[DFT-r2SCAN] ordered Ta2.5Nb2.5Mo [C2/m], (311) facet: work function Φ = 4.66 eV
[DFT-r2SCAN] stannite copper cadmium tin selenide [I-42m]: average volume per atom = 24.5 Å³/atom [measured: volume 24.26 Å³/atom (diffraction)]
[DFT-r2SCAN] Ir3LaB2 [P6/mmm]: mass density = 14.69 g/cm³, ΔE vs. competing phases = 41 meV per atom, cohesive energy Ec = 6.99 eV atom⁻¹, electronic density of states at the Fermi level N(EF) = 0.31 per eV per atom
[r²SCAN+rVV10] Ba2GeN [P2_1/c]: mean surface energy of the equilibrium morphology = 0.59 J/m2, percentage of total facet area from the dominant form in the equilibrium morphology = 21 %, flatness of the minimum-surface-energy crystal shape = 1.054, elongation of the equilibrium crystal shape = 1.08, degree of sphericity of the equilibrium crystal habit = 0.94, nanoparticle formation energy (size 5 nm) = -0.563 eV atom⁻¹
[an estimate of Ce³⁺'s light (r²SCAN+U ΔSCF and a learned potential's force constants)] Sr2LaGaO5 [Ima2]: estimated ΔE_Stokes(Ce³⁺) = 0.35 eV, predicted full width at half maximum of each of the two Ce³⁺ emission sub-bands at 300 K = 240 meV
[r²SCANh] TaSn7O16 [C2]: formation energy from the elements = -1.96 eV atom⁻¹
[DFT-HSE06] rock salt lead(II) telluride [Fm-3m]: theoretical electronic band gap = 1.15 eV [measured: band gap 0.32 eV (298 K)]
[DFT-r2SCAN] NbNiSi [Pnma], (210) surface: adsorption energy of intact NH3 (r²SCAN) = -1.34 eV
[r²SCAN+rVV10] GeSeCl2 [Pnna]: modulus of rigidity = 5 GPa, elastic modulus = 12 GPa
[DFT-r2SCAN] ZnNiGd [Pnma]: formation energy from the elements = -0.39 eV atom⁻¹
[DFT-r2SCAN] Fe6AlSn [P4/mmm], (111) surface: work function Φ = 4.30 eV
[DFT-PBEsol] Cr3C2 [Pnma], (100) surface, no spin: work function Φ = 4.08 eV